{"formula": "orthorhombic ZnCu4AuGd", "sg": "Pnma, #62", "xc": "PBE+U", "unit-cell parameter a [Å]": 8.269, "lattice parameter b [Å]": 5.074, "c-axis length [Å]": 10.46}
{"formula": "Sr2TiNbO6", "sg": "P4/mmm", "xc": "GGA-PBEsol", "remark": "without LO-TO splitting", "highest optical phonon frequency at Γ [cm-1]": 749}
{"formula": "tetragonal Si2GeC", "sg": "P-4m2, #115", "case": "under uniaxial strain of -1.6% in the [110] direction", "xc": "GGA-PBEsol", "N(E) within ~0.2 eV of EF [states/eV per atom]": 0.228, "average Fermi velocity [10⁵ m/s]": 5.430}
{"formula": "B1 zinc(II) sulfide", "lab value": "ZnS (8-layer polytype, P63mc): volume = 19.71 Å³/atom (diffraction)", "xc": "PET-OMat-S (machine-learned potential)", "volume per atom [Å^3/atom]": 16.7}